DFT results

rubidium cadmium hydride (Rb3CdH5) (space group I4/mcm, No. 140) by r2SCAN => low-frequency dielectric constant 8.1
Cd2Zn3S2Se3 (space group Imm2), -2.25% uniaxial strain along [010] by PBEsol (remark: doubtful) => low-frequency dielectric constant 10.4
Sc2Si2O7 (space group P2_1/c, No. 14), in the unit cell of Y2Si2O7 by PBEsol => low-frequency dielectric constant 20.7
CaGeTe2 (space group R-3m, No. 166), pressurized to 2 GPa by PBEsol => low-frequency dielectric constant 34.6
cesium rubidium tin oxide (CsRbSn2O3) (space group C2, No. 5), in the unit cell of CsKSn2O3 by r2SCAN => low-frequency dielectric constant 8.1
Zn4As2IBr (space group I-4), +0.8% biaxial strain in the (100) plane by r2SCAN => low-frequency dielectric constant 16.5
B3N2P (space group I-4m2, No. 119) by PBEsol => low-frequency dielectric constant 9.8
LaBiO2Se (space group P21/m) by PBEsol => low-frequency dielectric constant 28.9
BiLu2AsO8 (space group C2, No. 5), in the unit cell of Lu2BiSbO8 by PBEsol (remark: doubtful) => low-frequency dielectric constant 18.2
magnesium tin fluoride (MgSnF6) (space group R-3, No. 148) by PBEsol => low-frequency dielectric constant 5.0
CaB2HfO6 (space group R-3c, No. 167) by PBEsol => low-frequency dielectric constant 11.2
barium gold oxide (BaAuO2) (space group C2/m, No. 12) by PBEsol => low-frequency dielectric constant 17.3
scheelite-type MoCaO4 (space group I4_1/a, No. 88), biaxially strained by +1% in the (001) plane by PBEsol => low-frequency dielectric constant 12.2; vs experiment: unstrained MoCaO4 (scheelite, tetragonal, I41/a): static permittivity 10.79 (ceramic, microwave dielectric measurement)
Sc3LuS4F4 (space group I4mm, No. 107) by PBEsol (remark: doubtful) => low-frequency dielectric constant 21.0
ordered FrCs0.5K1.5Br3 (space group C2/m, No. 12) by PBEsol => low-frequency dielectric constant 5.8
K4SeSO6 (space group P3m1), -3% biaxial strain in the (0001) plane, other dimensions held by r2SCAN => low-frequency dielectric constant 6.6